Simulation summary

PBEsol ΔSCF, scaled to measurement predicts that Al4Y5Li5Si2P4N20 (I-4) has a predicted lowest Ce³⁺ 4f → 5d excitation energy of 2.52 eV.